Computed values

BEEF-vdW gives Hf3Zn2Ga [P-3m1] a volume of 18 Å³/atom.
hybrid DFT (HSE06) gives base-centered orthorhombic (BCO) NiTi (-0.5% equibiaxial strain in (001)) a lowest optical phonon at the zone centre (negative if imaginary) of 165.1 cm⁻¹.
MGGAC predicts that MgHg<sub>2</sub>Zn<sub>2</sub>S<sub>5</sub> [R3m] has an electron effective mass of 0.20 m_e.
optB86b-vdW gives MgCd4Se5 [I-4m2] an electron effective mass of 0.08 m_e.
DFT (PBEsol) gives Ga<sub>3</sub>Al<sub>2</sub>AsSb<sub>4</sub> [R3m] a lowest optical phonon at the zone centre (negative if imaginary) of 32.64 cm⁻¹.
HSE03+SOC gives AgSn [P4/nmm] a calculated band gap of 0.0 eV.
DFT (PBEsol) predicts that Ga<sub>2</sub>MoWO<sub>8</sub>F<sub>2</sub> [P-4m2] (uniaxially strained by +1.6% along [100], zero transverse strain) (remark: without LO-TO splitting) has a highest zone-center phonon of 991 cm-1.
AFQMC predicts that SrZnAsH [P3m1] has a cohesive energy of 2.881 eV/atom.
DFT (PBEsol) gives ScInAl2N4 [P2/m] (at 2 GPa) (remark: without LO-TO splitting) a highest zone-center phonon of 665 cm-1.
PET-OMAD-S (machine-learned potential) gives Cu<sub>2</sub>ZnBr<sub>4</sub> [P-42m] a lowest optical phonon at the zone centre (negative if imaginary) of 49.26 cm⁻¹.
DFT (r2SCAN) predicts that SrZn<sub>2</sub>O<sub>3</sub> [Immm] has a calculated band gap of 1.9 eV.
SCAN+rVV10 predicts that fcc Cu has a calculated band gap of 0.0 eV. In experiments on it, the band gap is 0 eV (a metal, no gap).
DFT (r2SCAN) gives PdCuSn<sub>2</sub> [Fm-3m] a volume of 19 Å³/atom.
TASK gives Sr2GeO4 [I4/mmm] a calculated band gap of 4.3 eV.
HSEsol+SOC predicts that fluorite-type AuAl<sub>2</sub> has a volume of 18 Å³/atom. Measurements on it find a volume of 18.00 Å³/atom (diffraction).
B3LYP gives rutile PbO<sub>2</sub> (+1% equibiaxial strain in (110)) an energy relative to the unstrained cell of 2.704 meV/atom and a mean in-plane stress, positive in tension of 2.964 GPa.
vdW-DF-cx gives Ni<sub>3</sub>InSn<sub>2</sub> [P6/mmm] (-1.5% equibiaxial strain in (0001)) a volume of 17 Å³/atom.
DFT (PBEsol) gives RbAg<sub>2</sub>YCl<sub>6</sub> [R-3] a volume of 30 Å³/atom.
PBEsol+D3(BJ) gives SiSeS [I2<sub>1</sub>2<sub>1</sub>2<sub>1</sub>] a volume of 22 Å³/atom.
DFT (r2SCAN) gives rhombohedral Ba<sub>2</sub>BiSbO<sub>6</sub> (-2% equibiaxial strain in (0001)) a volume of 15 Å³/atom. Measurements on unstrained Ba2BiSbO6 (R-3) find a volume of 15.66 Å³/atom (diffraction).
SevenNet-0 (machine-learned potential) predicts that Zr<sub>4</sub>Au<sub>3</sub>In [P4/mmm] has an elastic constant C44 of 35.81 GPa, a Poisson's ratio (Hill average) of 0.448, a longitudinal speed of sound in a polycrystal of 3.516 km/s, a transverse speed of sound in a polycrystal of 1.075 km/s and an elastic Debye temperature of 132.7 K.
PET-OMAD-S (machine-learned potential) predicts that HfTaVSi<sub>6</sub> [P2] (remark: without LO-TO splitting) has a highest zone-center phonon of 408 cm-1.
DFT (r2SCAN) predicts that Ag<sub>4</sub>SiGeSe<sub>5</sub>S [Cm] has a density of 5.444 g/cm³, a mean distance to the nearest neighbour of 2.385 Å, a lattice constant a of 7.342 Å, a lattice constant b of 12.11 Å, a lattice constant c of 7.358 Å and a β of the conventional cell of 116.6 °.
MACE-MPA-0 (machine-learned potential) gives RbCuO [Cmcm] a highest zone-centre vibration of the computed cell of 593.1 cm⁻¹.
DFT (r2SCAN) predicts that MgZn<sub>5</sub>Te<sub>6</sub> [P3m1] (+0.8% equibiaxial strain in (10-10)) has a lowest optical phonon at the zone centre (negative if imaginary) of 24.06 cm⁻¹, a mean electronic relative permittivity of 7.270 and a long-wavelength refractive index (mean over directions) of 2.696.
PBEsol+U predicts that Mg<sub>2</sub>CdZnTe<sub>2</sub>Se<sub>2</sub> [Pmm2] has an electron effective mass of 0.14 m_e.
DFT (PBEsol) predicts that Nb<sub>2</sub>MoRu [P4/mmm] (remark: without LO-TO splitting) has a highest zone-center phonon of 254 cm-1.
hybrid DFT (HSE06) predicts that BaSrCaTeO6 [Cm] (remark: doubtful) has a hole mass (harmonic mean over directions) of 2.469 m_e.
SCAN+rVV10 gives CsSnCl<sub>3</sub> [I4/mcm] a volume of 33 Å³/atom. Experiment gives CsSnCl3 (Pm-3m) a volume of 33.35 Å³/atom (diffraction).
AM05 gives Rb<sub>2</sub>LiRhBr<sub>6</sub> [P-3m1] a calculated band gap of 1.3 eV.
DFT (r2SCAN) predicts that Ga2S2Se [Cc] has a lowest optical phonon at the zone centre (negative if imaginary) of 65.27 cm⁻¹, a mean electronic relative permittivity of 5.787 and a long-wavelength refractive index (mean over directions) of 2.406.
hybrid DFT (HSE06) gives In4Bi3Sb [P-43m] (remark: doubtful: it includes the strain energy of another functional's geometry) an energy of mixing from InSb and InBi in the F-43m structure of 4.033 meV/atom.